Calculated properties

hexagonal Sc<sub>3</sub>BeB<sub>5</sub> (P-62m) was studied in r2SCAN+rVV10, where its V/N equals 10.6 Å3/atom.
Within DFT-r2SCAN, cubic RuPdAs<sub>6</sub> (Pn-3) is found to have a V/N of 19.5 Å3/atom.
1T-GeS<sub>2</sub> was studied in HSE06+D3, where its V/N equals 18.7 Å3/atom. When GeS2 (I-42d) is measured, the volume is 22.88 Å³/atom (diffraction).
monoclinic Zr<sub>5</sub>Te<sub>3</sub>I (Cm) was studied in DFT-r2SCAN, where its V/N equals 25.3 Å3/atom.